{"formula": "Sn3Ge2Si3", "sg": "#156", "case": "at p = 1.5 GPa", "xc": "HSE", "calculated band gap [eV]": 0.00}
{"formula": "zinc-blende MgSe", "sg": "F-43m", "case": "at 1 GPa", "xc": "r²SCANh", "calculated band gap [eV]": 3.97, "lab value": "MgSe (zinc blende, F-43m) at ambient pressure: band gap = 4.05 eV (300 K)"}
{"formula": "HgGeF6", "sg": "#148", "xc": "HSE", "calculated band gap [eV]": 4.88}
{"formula": "TaCu2In", "sg": "#225", "case": "ε_biax = +2% in the (110) plane", "xc": "HSE", "calculated band gap [eV]": 0.00}
{"formula": "ScInN2", "sg": "#164", "xc": "HSE", "calculated band gap [eV]": 1.77}
{"formula": "Mo3Ge", "sg": "P4/mmm", "xc": "HSE", "calculated band gap [eV]": 0.00, "lab value": "Mo3Ge (Pm-3n): band gap = 0 eV (a metal, no gap)"}
{"formula": "Cd4HgS4Se", "sg": "#160", "xc": "WC", "calculated band gap [eV]": 0.53}
{"formula": "V5NbC2N4", "sg": "#38", "xc": "HSEsol", "calculated band gap [eV]": 0.00}
{"formula": "CsI2", "sg": "#12", "case": "+4.5% shear deformation between [010] and [100]", "xc": "HSE", "calculated band gap [eV]": 2.62}
{"formula": "TaRhNi4", "sg": "#216", "case": "ε_biax = +1.5% in the (001) plane", "xc": "HSE", "calculated band gap [eV]": 0.00}
{"formula": "W3C2", "sg": "R-3c", "xc": "HSE", "calculated band gap [eV]": 0.00}
{"formula": "HfZrCo2As2", "sg": "#115", "xc": "revPBE0", "calculated band gap [eV]": 2.52}
{"formula": "CoPd3", "sg": "#123", "case": "ε_biax = +1% in the (001) plane", "xc": "GGA-PBEsol", "calculated band gap [eV]": 0.00}
{"formula": "LaFeO3", "sg": "Imma", "xc": "HSE", "remark": "doubtful", "calculated band gap [eV]": 1.82}
{"formula": "Y2O2IBr", "sg": "#12", "xc": "rVV10", "calculated band gap [eV]": 2.36}
{"formula": "MnSeF", "sg": "#156", "case": "+1.5% shear deformation between [11-20] and [1-100]", "xc": "HSEsol", "calculated band gap [eV]": 0.00}
{"formula": "BeCu2SnSeS3", "sg": "#1", "case": "at p = 20 GPa", "xc": "r²SCAN", "calculated band gap [eV]": 1.28}
{"formula": "Y3MoO6", "sg": "#148", "xc": "HISS", "calculated band gap [eV]": 3.87}
{"formula": "SnGe3S4", "sg": "#6", "case": "+2.4% biaxial strain parallel to (001), zero out-of-plane strain", "xc": "GW (G0W0 from HSE06)", "calculated band gap [eV]": 1.88, "lab value": "Ge0.75Sn0.25S (Pnma): band gap = 1.4 eV (nanostructure, diffuse reflectance)"}
{"formula": "Mg4TaO5", "sg": "#87", "xc": "GGA-PBEsol", "calculated band gap [eV]": 0.00}
{"formula": "Nb11Os", "sg": "#71", "case": "at p = 6 GPa", "xc": "GGA-PBEsol", "calculated band gap [eV]": 0.00}
{"formula": "CuIr3", "sg": "#65", "xc": "HSEsol+SOC", "calculated band gap [eV]": 0.00}
{"formula": "LiSn2Br5", "sg": "#2", "case": "lattice fixed to that of LiSn2Cl5", "xc": "HSE", "calculated band gap [eV]": 2.54}
{"formula": "TiNi2Al3", "sg": "P4/mmm", "xc": "WC", "calculated band gap [eV]": 0.00}